DFT results

According to r2SCAN+rVV10, the (001) tetragonal Ge<sub>2</sub>IrMo<sub>2</sub>Ni surface (space group P-4m2) (18.9 Å slab) has a calculated E<sub>gap</sub> of 0.0 eV.

At the N12-SX level, a sheet of Hf3ZrS8 (space group R-3m) (2 layers) shows a calculated E<sub>gap</sub> of 2.0 eV.

According to PBEsol, the (10-10) hexagonal Cu<sub>4</sub>InMn surface (space group P6<sub>3</sub>mc) (12.7 Å slab) has a calculated E<sub>gap</sub> of 0.0 eV.

According to HSE06, orthorhombic Al<sub>2</sub>LaSiSn (space group Cmcm) has a calculated E<sub>gap</sub> of 0.0 eV.

According to PBEsol, triclinic BiO<sub>14</sub>Sb<sub>7</sub> (space group P1) has a calculated E<sub>gap</sub> of 2.3 eV.

According to MS2, CuAgAl2S3Te (space group P1) has a calculated E<sub>gap</sub> of 1.6 eV.

At the mTASK level, monoclinic BeS<sub>2</sub>Zn (space group Cm) shows a calculated E<sub>gap</sub> of 4.4 eV.

According to PBEsol, the (010) monoclinic CuLaPdSn<sub>2</sub> surface (space group P2<sub>1</sub>/m) (6.7 Å slab) has a calculated E<sub>gap</sub> of 0.0 eV.

At the LDA level, ZnCdGe2N4 (space group Pc) shows a calculated E<sub>gap</sub> of 1.5 eV.

According to MS-PBEl, tetragonal ClFRb (space group I4/mmm) has a calculated E<sub>gap</sub> of 3.9 eV.

At the HSE12s level, the (110) surface of CoCrO4 (space group Cmcm) (8.9 Å film) shows a calculated E<sub>gap</sub> of 2.8 eV.

According to HSE12s, a 2D sheet of orthorhombic Se<sub>4</sub>SnZr (space group Cmc2<sub>1</sub>) (layer count 1) has a calculated E<sub>gap</sub> of 1.5 eV.

At the HSE06 level, the (001) surface of ScTiP (space group P4/nmm) (14.1 Å film) shows a calculated E<sub>gap</sub> of 0.0 eV.

According to r2SCAN+D3(BJ), the (100) tetragonal BCPdY surface (space group P4/nmm) (11.1 Å slab) has a calculated E<sub>gap</sub> of 0.0 eV.

According to HSE06, the (001) orthorhombic antiperovskite Ba<sub>3</sub>OSi surface (3.7 Å slab) has a calculated E<sub>gap</sub> of 0.3 eV. Experiment gives bulk Ba3OSi (orthorhombic inverse perovskite, Pnma) a band gap of 0.62 eV (ceramic, 300 K, diffuse reflectance).

At the HSE06 level, monoclinic Pb<sub>3</sub>STe<sub>2</sub> (space group C2/m) shows a calculated E<sub>gap</sub> of 0.9 eV.

At the HSE12s level, the (100) surface of Y4BiTe3 (space group I4/mmm) (15.3 Å film) shows a calculated E<sub>gap</sub> of 0.0 eV.

According to BEEF-vdW, the (10-10) surface of K4ZnSb2 (space group R-3m) (8.6 Å film) has a calculated E<sub>gap</sub> of 0.2 eV.

According to optB88-vdW, orthorhombic AsHfMg (space group Fmmm) has a calculated E<sub>gap</sub> of 0.0 eV.

At the HISS level, tetragonal InRuSc (space group I4mm) shows a calculated E<sub>gap</sub> of 0.9 eV.

At the HSE06 level, monoclinic SeSnTe (space group C2/m) shows a calculated E<sub>gap</sub> of 0.0 eV.

According to r2SCAN+SOC, the (001) surface of Ag3Te2 (space group P-421m) (15.4 Å film) has a calculated E<sub>gap</sub> of 0.0 eV.

At the HSE06 level, the (100) tetragonal Co<sub>4</sub>GaMn<sub>3</sub> surface (space group I4/mmm) (9.9 Å slab) shows a calculated E<sub>gap</sub> of 0.0 eV.

According to PBEsol, monoclinic Ca<sub>8</sub>Mg<sub>2</sub>Rh (space group C2/m) has a calculated E<sub>gap</sub> of 0.0 eV.